When AlAs2In2N (No. 44) is calculated with r2SCAN, the unit-cell edge length a is 3.828 Å, the unit-cell parameter b is 4.046 Å and the lattice constant c is 16.42 Å. We ran PBEsol on the (11-20) surface of Al2NP (P3m1) (3.5 Å film) and found that its E_vac − E_VBM is 5.8 eV. We ran optB88-vdW on the Ge4Si2Ta3(0 0 1) surface (No. 5) (20.0 Å thick film) and found that its work function is 4.5 eV. In experiments on MgO (Fm-3m), the band gap is 7.8 eV. We ran r2SCAN on wurtzite magnesium oxide (No. 186) and found that its computed band-gap energy is 4.1 eV. When neutral antisite P on the Ga sublattice (PGa) (site 1 of 3) in ordered In0.5Ga0.5P (No. 156) (36-atom supercell, elemental reference states) is calculated with PBE+D3 (remark: doubtful: it includes the strain energy of another functional's geometry), the energy of formation is 2.4 eV. When the L12 TiZn3(1 1 1) surface (No. 221) (13.4 Å thick film) is calculated with PBEsol, the work function is 4.0 eV. We ran r2SCAN+D3(BJ) on Pb substituting for Bi (PbBi) in demicheleite-(I) (bismuth sulfoiodide) (sublattice concentration 1/8) and found that its unit-cell edge length a is 8.627 Å, its unit-cell parameter b is 4.153 Å, its lattice constant c is 10.38 Å, its doped-site bond distance d_avg, averaged over the 3 nearest neighbours is 2.828 Å and its relative variation of the volume per atom is -0.319 %. When ZrTiN2 (C2/m) is calculated with LDA, the average DOS within approximately ±0.4 eV of the Fermi level is 0.400 states/eV per atom. When a sheet of WMoS2Te2 (Cm) (1 layer) is calculated with HSE06@PBE, the computed lowest direct bandgap is 1.996 eV. We ran r2SCAN on Zn2SnGeN4 (Pc) and found that its volume is 12 Å³/atom. When the LaO2Rb(11-20) surface (No. 166) (5.6 Å thick film) is calculated with PBE, the nearest-neighbor distance averaged over all atoms is 2.476 Å, the geometric slab thickness excluding atomic radii is 3.999 Å and the smallest interatomic separation is 2.252 Å. When In substituting for vanadium (In_V) in S2Te2VW (No. 187) (sublattice concentration 1/4) is calculated with PBE+D3(BJ), the substitution energy is 1.7 eV. When a sheet of InGaS2 (P63mc) (4 layers) is calculated with HSE06+D3(BJ) (remark: doubtful), the E_vac − E_VBM is 6.8 eV. In the lab, HfO2 (phase not stated) shows an electron affinity of 2.5 eV. When the t-hafnium oxide(1 0 0) surface (5.3 Å thick film) is calculated with PBEsol, the electron affinity χ is 2.1 eV. We ran PBEsol on AgAuIn2O4 (No. 187) and found that its volume is 15 Å³/atom. When HfZrO4 (P21/m) is calculated with HSE06@PBE, the computed lowest direct bandgap is 6.309 eV. We ran PBE on the C2SiZr(11-20) surface (No. 156) (8.3 Å thick film) (remark: doubtful: it includes the strain energy of another functional's geometry) and found that its surface energy is 1.2 J/m^2. We ran LDA on Al4CdCuO8 (No. 216) and found that its computed band-gap energy is 0.0 eV. We ran HSE06@PBE on a neutral F monovacancy (VF) (4-fold site) in Ba2F3N3Zr2 (No. 115) (30-atom host supercell) and found that its computed widest band gap in the vicinity of the Fermi level is 1.410 eV, its computed energy of the lowest unoccupied state relative to the highest occupied state is 1.410 eV, its net spin magnetic moment per cell is 1 Bohr magnetons and its largest atomic spin magnetic moment is 0.124 Bohr magnetons. When ordered AlSb0.75P0.25 (No. 215) is calculated with PBEsol, the ω_max(Γ) of the simulation cell is 363.9 1/cm. We ran HSE06+D3(BJ)-ATM on an isolated sheet of ClGaTe (No. 58) (layer count 2) and found that its E_vac − E_VBM is 7.1 eV. When the Ge2SSnTe2(0 1 0) surface (No. 8) (8.4 Å thick film) is calculated with r2SCAN, the electron affinity χ is 3.9 eV. When an isolated sheet of r-boron nitride (layer count 2) is calculated with rev-vdW-DF2 (remark: doubtful), the E_vac − E_VBM is 5.9 eV. We ran HSE06 on a neutral Hf vacancy in HfSnTe4 (I-4) (under -1.2% of biaxial strain in the (001) plane, 30-atom cell) and found that its computed widest band gap in the vicinity of the Fermi level is 0.756 eV and its computed energy of the lowest unoccupied state relative to the highest occupied state is 0.756 eV. When GaIn5N6 (No. 157) is calculated with r2SCAN, the unit-cell edge length a is 6.038 Å, the lattice constant c is 5.626 Å, the density is 6.805 g/cm³, the nearest-neighbor distance averaged over all atoms is 2.070 Å and the smallest interatomic separation is 1.952 Å. When the ClFHNa(11-20) surface (No. 160) (6.1 Å thick film) is calculated with PW91, the E_vac − E_VBM is 6.6 eV. We ran PBE on Mg2SO (P4/mmm) and found that its volume is 14 Å³/atom. When the ordered Ga0.5Al0.5P(11-20) surface (No. 160) (7.7 Å thick film) is calculated with PBEsol, the surface energy is 0.9 J/m^2. We ran r2SCAN on the (010) surface of Bi2Se3 (Pnma) (8.2 Å film) and found that its E_vac − E_VBM is 5.7 eV. When the (100) surface of ScGaO3 (Pnma) (8.1 Å film) is calculated with PBE, the electron affinity χ is 3.8 eV. When Pb substituting for In (site 1 of 5) in In5As4Sb (Cm) (20% Pb) is calculated with LDA, the computed energy of the lowest unoccupied state relative to the highest occupied state is 0.000 eV. We ran PBE+D3(BJ) on a sheet of WSSe (R3m) (1 layer) and found that its ΔEf is -0.6 eV/atom.